Simulation summary

BiSbSeTe₂ (Cm), (001) biaxial strain, ε = -3%; PBE+D3(BJ); mean atomic volume: 30.1 Å3/atom
WRh (Pm-3m); DFT (PBE); mean atomic volume: 15.4 Å3/atom
Nb₂Ti₆Si₇Ge (Pmmm); DFT (r2SCAN); mean atomic volume: 15.0 Å3/atom
MoP (P-6m2), at 10 GPa; MS2; mean atomic volume: 13.8 Å3/atom; vs experiment: MoP (P-6m2) at ambient pressure: volume 14.35 Å³/atom (diffraction)
ZnS (P3m1); Stillinger-Weber (force field); mean atomic volume: 19.8 Å3/atom; vs experiment: ZnS (8-layer polytype, P63mc): volume 19.71 Å³/atom (diffraction)
tetragonal perovskite potassium chromium trifluoride; DFT (PBEsol); mean atomic volume: 14.0 Å3/atom; vs experiment: volume 14.69 Å³/atom (diffraction)
Fe₃CoPtNi (P3m1), (0001) biaxial strain, ε = -0.75%; DFT (LDA); mean atomic volume: 11.1 Å3/atom
NiY₂O₄ (I4/mmm); DFT (PBEsol) (remark: doubtful); mean atomic volume: 11.5 Å3/atom
NiAs2O6 (P-31m); PET-OMat-S (machine-learned potential); mean atomic volume: 10.2 Å3/atom
Y₄P₂S₃ (P6̄m2); DFT (LDA); mean atomic volume: 23.2 Å3/atom
β′-AgZn; DFT (PBE); mean atomic volume: 16.2 Å3/atom; vs experiment: volume 15.72 Å³/atom (diffraction)
L10 TiGa (P4/mmm), -2.4% uniaxial strain along [001]; DFT (PBEsol); mean atomic volume: 15.0 Å3/atom
MnAuNiIn (P4/nmm); DFT (PBEsol); mean atomic volume: 15.5 Å3/atom
MnFe₂Co₉ (P4/mmm); DFT (PBE); mean atomic volume: 11.2 Å3/atom
Ga₄Al₃Sb₇ (R3m); DFT (PBEsol); mean atomic volume: 28.9 Å3/atom
wurtzite MgTe (P63mc), +2.4% uniaxial strain along [0001]; PBE+D3; mean atomic volume: 33.5 Å3/atom; vs experiment: unstrained MgTe (P63mc): volume 33.00 Å³/atom (diffraction)
K₂Tb₂Mn₂O₇ (P3̄m1); PBE+U; mean atomic volume: 21.2 Å3/atom
TaNb2C3 (Immm), -2% biaxial strain in the (001) plane; DFT (r2SCAN); mean atomic volume: 10.9 Å3/atom
ZrMoN₂ (P3̄m1); DFT (PBE); mean atomic volume: 11.2 Å3/atom
K₂Au₄CdS₄ (Ibam), (010) biaxial strain, ε = +0.5%; PET-MAD-S 1.6 (machine-learned potential); mean atomic volume: 25.2 Å3/atom; vs experiment: unstrained K2Au4CdS4 (Ibam): volume 24.60 Å³/atom (diffraction)
BaSbBr (Fmmm); revPBE+D3(BJ); mean atomic volume: 37.1 Å3/atom
rocksalt zirconium carbide (Fm3̄m); SCAN; mean atomic volume: 13.0 Å3/atom; vs experiment: volume 12.98 Å³/atom (298 K, diffraction)
Co (I4/mmm); MACE-MPA-0 (machine-learned potential); mean atomic volume: 11.1 Å3/atom; vs experiment: Co (Fm-3m): volume 11.13 Å³/atom (diffraction)
hexagonal pentatantalum trisilicide (P6₃/mcm); DFT (PBEsol); mean atomic volume: 15.8 Å3/atom; vs experiment: Ta5Si3 (I4/mcm): volume 15.76 Å³/atom (diffraction)